According to r2SCAN+U, Lu3Fe5O12 (Ia-3d) has a shear modulus G of 77 GPa and a Young modulus of 201 GPa.

According to DFT (r2SCAN), CaCdClF3 (R3m) has a theoretical density of 4.15 g/cm3, an E_hull (compound itself excluded from the hull) of 42 meV atom⁻¹ and an E_coh per atom of 4.23 eV/atom.

At the DFT (r2SCAN) level, Lu2S3 (lutetium sulfide) (Pnma, #62) shows a theoretical density of 7.29 g/cm3, an E_hull (compound itself excluded from the hull) of 56 meV atom⁻¹ and an E_coh per atom of 5.77 eV/atom. In the lab, Lu2S3 (corundum, R-3c) shows a density of 6.26 g/cm³.

At the r2SCAN+rVV10 level, Pb3UO6 (P2_1/c, #14) shows a formation energy per atom of -2.09 eV/atom.

At the DFT (r2SCAN) level, CaLaSn (P6_3/mmc, #194) shows a theoretical density of 5.28 g/cm3, an E_hull (compound itself excluded from the hull) of 44 meV atom⁻¹, an E_coh per atom of 3.80 eV/atom and a DOS(EF) of 0.64 per eV per atom.

According to rev-vdW-DF2, Sc3SbI6 (P-6, #174) has a total magnetic moment per atom of 0.00 Bohr magnetons per atom.

According to hybrid DFT (HSE06), Ba12Ho7AlO24 (P-1) (remark: 4f moments left out) has a total magnetic moment per atom of 0.00 Bohr magnetons per atom.

According to DFT (r2SCAN), SrHfTeO6 (P312, #149) has a calculated electronic band gap of 3.48 eV.

At the r2SCAN+rVV10 level, MoI3 (molybdenum triiodide) (P6_3/mcm, #193) shows a total magnetic moment per atom of 0.00 Bohr magnetons per atom.

According to hybrid DFT (HSE06), CdAu2O2 (C2/c, #15) has a calculated electronic band gap of 0.51 eV.

According to a learned potential, on a structure that the potential relaxed and DFT didn't, Li4SbO5 (P-1) has a volume after relaxation with a machine-learning interatomic potential instead of DFT of 9.23 Å^3/atom and a MLIP energy above competing phases (MLIP-relaxed structure, no DFT relaxation) of 76 meV atom⁻¹.

At the r2SCAN+D4 level, AsF3 (arsenic trifluoride) (Pna2_1, #33) shows a total magnetic moment per atom of 0.00 Bohr magnetons per atom.

According to r2SCAN+U, NaMnWBr6 (P312, #149) has a total magnetic moment per atom of 0.00 Bohr magnetons per atom.

At the r2SCAN+rVV10 level, Hg3BeTe2Cl4 (Cc, #9) shows an atomic volume of 27.9 Å^3/atom.

At the DFT-PBE level, ZrNb2O6 (P4_2/mnm, #136) shows a theoretical density of 5.56 g/cm3, an E_hull (compound itself excluded from the hull) of 86 meV atom⁻¹, an E_coh per atom of 7.08 eV/atom and a DOS(EF) of 0.09 per eV per atom.

According to DFT (r2SCAN), CuAlSi2O6 (C2/c, #15) has a formation energy per atom of -2.62 eV/atom.

According to r2SCAN+U, FeAsO4 (I-4) has a theoretical density of 3.03 g/cm3. In the lab, FeAsO4 (monoclinic, P21/c) shows a density of 4.32 g/cm³ (single crystal, specific gravity).

According to DFT-PBE, BaMnVF6 (R3, #146) has a total magnetic moment per atom of 0.22 Bohr magnetons per atom.

At the DFT-PBE level, Fe3ZnC (Pm-3m, #221) shows an atomic volume of 10.7 Å^3/atom.

According to r2SCAN+rVV10, NbS2Br2 (C2/m, #12) has a formation energy per atom of -1.01 eV/atom.

At the DFT (r2SCAN) level, V2MoB2 (P4/mbm, #127) shows an atomic volume of 10.3 Å^3/atom.

At the r2SCAN+rVV10 level, Tl2CaO2 (P-3m1, #164) shows a formation energy per atom of -1.74 eV/atom.

According to r2SCAN+rVV10, WOF4 (tungsten oxytetrafluoride) (I4, #79) has a formation energy per atom of -2.81 eV/atom. In the lab, WOF4 (monoclinic, C2/m) shows a formation enthalpy of -1394.5 kJ/mol (298 K).

According to DFT (r2SCAN), Al5C3N (R-3m, #166) has a formation energy per atom of -0.46 eV/atom.

At the r2SCAN+rVV10 level, PbSnO2 (P4/nmm) shows a total magnetic moment per atom of 0.00 Bohr magnetons per atom.

At the DFT-PBE level, hexagonal cesium nickel fluoride (compare: structure) shows a volume per atom (PBE) of 18.68 Å^3/atom, an energy of formation calculated with the PBE functional of -2.171 eV/atom and a largest atom-resolved magnetic moment from GGA-PBE of 1.63 μB. Experiment gives it a volume of 17.60 Å³/atom (diffraction).

At the DFT (r2SCAN) level, Ni2Pt2Cd (I4/mmm, #139) shows a shear modulus G of 58 GPa and a Young modulus of 159 GPa.

At the DFT (r2SCAN) level, MoPt3 (Pmmn) shows a total magnetic moment per atom of 0.00 Bohr magnetons per atom.

According to r2SCAN+rVV10, Cs2AgMnCl6 (Fm-3m, #225) has a total magnetic moment per atom of 0.40 Bohr magnetons per atom.

According to r2SCAN+rVV10, LiI7O18 (P3) has a formation energy per atom of -0.40 eV/atom.

According to hybrid DFT (HSE06), SrTiF6 (R-3) has a calculated direct band gap of 7.28 eV.

At the hybrid DFT (HSE06) level, RbNa2H3 (Immm, #71) shows a calculated electronic band gap of 4.05 eV.